First-principles data

CNbTa in No. 156, (11-20) surface plane, 7.8 Å thick film
functional: LDA
work function Φ: 3.8 eV

Ga3AsSb2 in P3m1, S substituting for Sb (site 2 of 2), 1 in 8
functional: GGA-PBE
remark: doubtful: it includes the strain energy of another functional's geometry
substitution energy: -0.2 eV

AsBIn2P2 in No. 119, (100) surface plane, 7.6 Å thick film
functional: GGA-PBEsol
mean nearest-neighbour (NN) spacing: 2.276 angstrom
film thickness t from the outermost nuclear positions: 6.295 angstrom
minimum nearest-neighbour distance: 1.931 angstrom

MoSi2-type Al2Fe in No. 139, (110) surface plane, 8.4 Å thick film
functional: MEAM (force field)
surface energy per unit area: 1.1 J m-2

B1 CSi, (001) surface plane, 16.2 Å thick film
functional: GGA-PBE
calculated band-gap energy: 0.0 eV
expt.: bulk CSi (4H, P63mc): band gap = 3.25 eV (indirect)

ordered Hf0.2Ti0.8N in No. 87, (001) surface plane, 8.7 Å thick film
functional: GGA-PBE
work function Φ: 2.6 eV

AgSn2 in Fm-3m, (111) surface, 15.7 Å film
functional: GGA-PBE
remark: doubtful
density of states within about 0.2 eV of the Fermi energy: 0.587 states/eV per atom

LiPS4Zn in No. 82, Ge_P defect, 1 out of 5
functional: r²SCAN
substitution energy: 1.3 eV

FeGa3 in P42/mnm, (001) surface, 13.0 Å film
functional: GGA-PBEsol
calculated band-gap energy: 0.0 eV

S2Sb2Se, 2D sheet
functional: MACE-MPA-0+D3(BJ) (machine-learned potential)
E_mix (reference: Sb2S3 and Sb2Se3 sheets of the same type): 1.631 meV atom⁻¹

As2Se3 in No. 166, 2D sheet, N = 3 layers
functional: PBE+D3(BJ)
cleavage energy: 0.4 J m-2

monoclinic NiO4W, (001) surface plane, 9.8 Å thick film
functional: HSEsol
remark: not the ground state
ionization energy: 7.9 eV

Co3IrSi4 in No. 146
functional: r2SCAN+rVV10
bulk modulus: 255 GPa

Ca2TiGeN4 in I-4
functional: LDA
CBM effective mass: 1.05 m_e

As2K4Zn in No. 166
functional: GGA-PBEsol
lattice constant a: 5.668 angstrom
length of lattice vector c: 26.65 angstrom
expt.: a = 5.753, c = 26.866 Å (293 K, diffraction structure refinement)

ordered Ga0.5In0.5N in No. 166, Si_In defect, 1 out of 7
functional: GGA-PBE
remark: doubtful
substitution energy: -1.6 eV